Computed values

Mg2LaAg intermetallic (F-43m) by optPBE-vdW → mean atomic volume 24.9 Å³/atom
GeGaAsTe (P3m1) by rev-vdW-DF2 → mean atomic volume 26.6 Å³/atom
HgAlSeBr (Cm) by DFT-PBEsol → ΔEf -0.68 eV/atom
FeCoNiPt intermetallic (Pmmm) by DFT-HSE06 → net magnetization 1.64 μ_B/atom; vs experimental value: Fe0.25Co0.25Ni0.25Pt0.25 (alloy, Fm-3m): saturation moment per atom = 1.464 μB (magnetization isotherm at 50 K)
AlSiS (R-3m), +1.5% (0001) biaxial strain, out-of-plane dimension fixed by rev-vdW-DF2 → E_strain 4.617 meV atom⁻¹, mean in-plane stress (negative in compression) 2.218 GPa
iron nickel germanide Fe3Ni4Ge (P4/mmm), at p = 8 GPa by DFT-PBEsol → mean atomic volume 10.6 Å³/atom
TaNbW10 intermetallic (P-1) by DFT-r2SCAN → D(E) averaged from about 0.4 eV below to about 0.4 eV above EF 0.365 states/eV per atom, maximum phonon frequency at Γ (simulation cell) 255.9 cm⁻¹, mixing energy relative to TaW5 and NbW5 in the C2/m structure 0.056 meV atom⁻¹
GaB2NAs2 (P3m1), at p = 1.5 GPa by DFT-r2SCAN (remark: without LO-TO splitting) → ω_max(Γ) 909 cm⁻¹
Zr5TiSn2 intermetallic (I4/mmm), sheared by +3% between the [001] and [110] axes by DFT-PBEsol (remark: without LO-TO splitting) → ω_max(Γ) 213 cm⁻¹
Ge2S3Te (Pm) by BEEF-vdW → ΔEf -0.12 eV/atom
magnesium cadmium zinc selenide MgCdZn2Se4 (Amm2) by MACE-MPA-0 (machine-learned potential) → ΔEf -0.82 eV/atom
Be4SeO7 (F-43m) by QSGW → calculated smallest valence-to-conduction band gap at the same k-point 3.850 eV
LaNiAs (I41md) by DFT-PBEsol → D(E) averaged from about 0.2 eV below to about 0.2 eV above EF 0.552 states/eV per atom
lead mercury zinc sulfide PbHgZn2S4 (R3m) by r2SCAN+rVV10 → ΔEf -0.63 eV/atom
sodium lead antimonide NaPbSb (P4/nmm) by DFT-PBEsol (remark: without LO-TO splitting) → ω_max(Γ) 143 cm⁻¹
NaZr2PTe2 (R-3m) by DFT-PBEsol → ΔEf -1.19 eV/atom
zinc-blende CdS (F-43m) by QSGW → calculated smallest valence-to-conduction band gap at the same k-point 2.636 eV; vs experimental value: band gap = 2.4 eV (sphalerite)
calcium rhodium germanide CaRh2Ge2 (I4/mmm) by DFT (LDA) → mean atomic volume 17.1 Å³/atom
TaPtRhZn (I-4m2) by SevenNet-l3i5 (machine-learned potential) (remark: without LO-TO splitting) → ω_max(Γ) 175 cm⁻¹
strontium palladium zinc nitride Sr2PdZnN (P4/mmm) by DFT-PBEsol → mean atomic volume 20.8 Å³/atom
AlB3As4 (R3m), at p = 5 GPa by DFT-PBEsol → mean atomic volume 14.9 Å³/atom
NbCo2Zn (Fm-3m), +1.2% biaxial strain in the (001) plane by DFT-HSE06 → net magnetization 0.79 μ_B/atom
gold rhodium oxide AuRhO2 (P6_3/mmc) by N12 → minimum optical phonon frequency ω_min at the Γ point (imaginary modes negative) 69.35 cm⁻¹
diplatinum silicide (Immm), at the lattice parameters of Cu2Si by DFT-r2SCAN (remark: without LO-TO splitting) → ω_max(Γ) 362 cm⁻¹